First-principles data

tetragonal BaHfRuAs2 (I-4m2) | PBEsol+DMFT | largest lasting magnetic moment of any d shell in the paramagnetic regime 0.216 Bohr magnetons | max. instantaneous d moment 1.522 Bohr magnetons | quasiparticle mass renormalization 1.178
rhombohedral MgAcGeBr (R-3m), under 0.5 GPa | rVV10 | frequency of the lowest Γ-point optical mode (negative values denote imaginary frequencies) 36.03 cm^-1
tetragonal ZrV5Sn2 (P-4m2) | PBEsol | density of states within about 0.2 eV of the Fermi energy 1.150 states/eV per atom
tetragonal LaScCu2 (P4/mmm), lattice fixed to that of LaScZn2 | BEEF-vdW | density of states within about 0.2 eV of the Fermi energy 1.037 states/eV per atom | ⟨v_F⟩ 3.302 10⁵ m/s
hexagonal LaPtZn (P63/mmc) | HSE06 (remark: without LO-TO splitting) | highest optical phonon frequency at Γ 189 cm^-1
rhombohedral TlBiS2 (R-3m), under 1 GPa | TASK | theoretical minimum direct energy gap 1.349 eV [measured: TlBiS2 (R-3m) at ambient pressure: band gap 0.4 eV]
RbSnAlF6 (P1) | RS-DDH | theoretical band gap 7.81 eV
tetragonal O (P42/mnm), under 4.5 GPa | HSE06+D3 (remark: without LO-TO splitting) | highest optical phonon frequency at Γ 1757 cm^-1
Ga4AlN2Sb3 (R3m) | PBEsol | density of states within about 0.2 eV of the Fermi energy 0.310 states/eV per atom
orthorhombic HfZrCoNi (Amm2), biaxially strained by +2% in the (001) plane | PBEsol | density of states within about 0.2 eV of the Fermi energy 0.719 states/eV per atom | ⟨v_F⟩ 3.317 10⁵ m/s | ΔE vs. the undeformed cell 3.789 meV/atom | mean in-plane stress (negative in compression) 2.335 GPa
rhombohedral Sn2BiSbS5 (R3m) | rVV10 | frequency of the lowest Γ-point optical mode (negative values denote imaginary frequencies) 27.09 cm^-1
chalcopyrite MgSiN2 (I-42d), +4.5% uniaxial strain along [110] | HSE06 | theoretical minimum direct energy gap 4.981 eV [measured: MgSiN2 (Pna21): smallest direct gap 6.35 eV (film, optical transmittance)]
cubic MgTiF6 (Fm-3m) | SOGGA (remark: doubtful) | average electron effective mass 5.64 m₀
trigonal Zr2PdCu3Al2 (P3m1) | PBEsol | volume per atom 15.5 Å3/atom
Sr2Sb2O7 weberite, (001)-plane biaxial strain: -2.4%, cell clamped out of plane | PBEsol | frequency of the lowest Γ-point optical mode (negative values denote imaginary frequencies) 61.67 cm^-1 | ε_∞ (isotropic average) 4.011 | n_avg (long-wavelength limit, mean over directions) 2.003
rhombohedral MgCdSTe (R3m) | HSE06 | volume per atom 28.8 Å3/atom